SrZn2O3 (Immm) | PBE0 | V/N 12 Å3/atom
ordered MgSiAs1.5P0.5 (C2) | r2SCAN+rVV10 | V/N 23 Å3/atom
AuCd3 (P63cm) | r2SCAN | V/N 21 Å3/atom; vs expt.: volume 20.38 Å³/atom (diffraction)
Co(SCN)2 (cobaltous thiocyanate) (C2/m) | r2SCAN | V/N 17 Å3/atom; vs expt.: volume 16.55 Å³/atom (2 K, diffraction)
RaMn2As2 (I4/mmm) | r2SCAN | V/N 24 Å3/atom
Ca2BiF (P21/c) | HSE06 | V/N 27 Å3/atom
Au2HgIn2Sn (P-4m2) | r2SCAN | V/N 24 Å3/atom
Li2Ge2O5 (lithium digermanate) (Ccc2) | HSE06 | V/N 13 Å3/atom
Sn4As3 (R-3m) | r2SCAN | V/N 25 Å3/atom; vs expt.: volume 24.76 Å³/atom (diffraction)